Calculated properties

r2SCAN-L gives RaSr2PdO5 (Immm) a calculated band gap of 0.00 eV.
r2SCAN+D3(BJ) predicts that rhombohedral S (+0.75% biaxial strain in the (0001) plane) has a volume of 23.3 Å³ per atom. In experiments on unstrained S (R-3), the volume is 23.56 Å³/atom (183 K, diffraction).
DFT-LDA predicts that CaCl$_{6}$SbTl (#149) (remark: doubtful: it relaxed to a cell whose proportions differ from the given one's by over 8%) has a hole mass (harmonic mean over directions) of 1.463 m_e.
vdW-DF2 gives Co$_{8}$Ru (#139) (remark: doubtful: it includes the strain energy of another functional's geometry) an energy of formation of 0.11 eV per atom.
r2SCAN-L gives AlC$_{2}$Hf$_{7}$N$_{2}$ (#25) (+1.5% biaxial strain in the (001) plane) a density of states within about 0.4 eV of the Fermi level of 0.484 states/eV per atom.
HSE12 gives AlY$_{2}$Zn (#123) a calculated band gap of 0.00 eV.
AK13 gives InPt$_{2}$SbTi$_{2}$ (#122) (+2.4% biaxial strain in the (001) plane, other dimensions held) a calculated band gap of 0.84 eV.
r²SCAN gives BeCl$_{6}$GeKNa (#146) (-2% biaxial strain in the (0001) plane) an energy relative to the unstrained cell of 1.483 meV/atom and a mean in-plane stress, positive in tension of -0.384 GPa.
r2SCAN+D3(BJ) gives C$_{12}$H$_{12}$Br$_{2}$Cl$_{2}$CuN$_{2}$ (#2) a volume of 11.9 Å³ per atom. Experiment gives C12H12Br2Cl2CuN2 (P-1) a volume of 12.40 Å³/atom (111 K, diffraction).
MACE-MPA-0 (machine-learned potential) gives MgPbSnTe$_{3}$ (#44) (+1% biaxial strain in the (100) plane) a volume of 32.2 Å³ per atom.
GGA-PBEsol predicts that AgAl$_{2}$CsO$_{4}$ (#187) has a volume of 13.0 Å³ per atom.
r2SCAN+rVV10 predicts that As$_{2}$PbSn (#160) has a density of states within about 0.2 eV of the Fermi level of 0.418 states/eV per atom and a mean Fermi velocity of 7.876 10⁵ m/s.
DSH predicts that orthorhombic tridymite (SiO2) (C2221) (+1.6% biaxial strain in the (010) plane) has a calculated smallest direct gap of 10.62 eV. As measured, unstrained SiO2 (P42/mnm) has an optical gap of 8.75 eV (single crystal, 290 K, optical absorption threshold).
PET-OMat-S (machine-learned potential) gives Ir2SnPb7 (Cm) a volume of 27.0 Å³ per atom.
r²SCAN gives BaHf$_{2}$O$_{6}$Pb (#25) an energy of formation of -3.31 eV per atom.
PBEsol+DMFT gives Cu$_{3}$O$_{4}$Sn (#7) a largest lasting moment of a d shell in the paramagnet of 0.011 μB, a largest instantaneous moment of a d shell of 0.266 μB and a mass enhancement of the quasiparticles of 1.000.
AM05 gives CrFeCo4Al2 (R-3m) (remark: doubtful: it includes the strain energy of another functional's geometry) an energy of formation of -0.29 eV per atom.
r2SCAN+SOC gives PdSbSr (#194) a volume of 27.4 Å³ per atom.
HSE predicts that TaMoRh8 (Cmmm) (-1% biaxial strain in the (001) plane) has a calculated band gap of 0.00 eV.
HSE gives Hg$_{2}$S$_{7}$Zn$_{5}$ (#119) a calculated band gap of 1.74 eV.
r2SCAN+D3(BJ) predicts that Nb2WVS8 (Pmm2) has a density of states within about 0.4 eV of the Fermi level of 0.316 states/eV per atom and a largest spin moment on one atom of 1.232 μB.
SCAN+rVV10 predicts that Ca2GeS4 (P21/m) (+2.4% uniaxial strain along [001], other dimensions held) has a calculated smallest direct gap of 2.624 eV.
PET-MAD-S 1.6 (machine-learned potential) predicts that BiCu$_{6}$SbSe$_{8}$ (#38) (+1.2% biaxial strain in the (001) plane) has an energy relative to the unstrained cell of 0.920 meV/atom and a mean in-plane stress, positive in tension of 0.515 GPa.
GGA-PBEsol predicts that Pb$_{6}$S$_{5}$Se (#12) (+1.6% uniaxial strain along [100]) has a volume of 26.3 Å³ per atom.
GGA-PBEsol predicts that Ir3Co4Ru (Cm) has a net moment of 0.41 μB per atom.
HSEsol predicts that AlC$_{2}$GeW$_{4}$ (#187) has an elastic constant C33 of 410.1 GPa, an elastic constant C44 of 119.9 GPa, a Poisson's ratio (Hill average) of 0.302, a longitudinal speed of sound in a polycrystal of 5.322 km/s, a transverse speed of sound in a polycrystal of 2.835 km/s and an elastic Debye temperature of 401.1 K.
OFR2 gives Al$_{5}$Ni$_{4}$Ru (#123) (+0.75% uniaxial strain along [001]) a calculated band gap of 0.00 eV.
r²SCAN predicts that RuIn3 (P42/mnm) (-0.5% uniaxial strain along [100]) has a calculated band gap of 0.39 eV.
GGA-PBEsol gives Zr6CuZn (Pm-3) an energy of formation of -0.09 eV per atom.
PBEsol+DMFT predicts that Cs$_{2}$FeO$_{6}$Se$_{2}$ (#166) has a largest lasting moment of a d shell in the paramagnet of 3.865 μB and a largest instantaneous moment of a d shell of 3.885 μB.
r²SCAN predicts that Co$_{2}$InMnN (#123) (-0.8% uniaxial strain along [001]) (remark: doubtful) has an energy relative to the unstrained cell of 0.811 meV/atom and a uniaxial stress, positive in tension of -2.716 GPa.
r²SCAN gives Co$_{2}$Ga$_{3}$Pt (#123) a density of states within about 0.2 eV of the Fermi level of 0.298 states/eV per atom.